Computed values

Formula, Method, Volume [Å³/atom], lab value
β-BaB2O4, HSE06, 14.0, "volume 13.66 Å³/atom (163 K, diffraction)"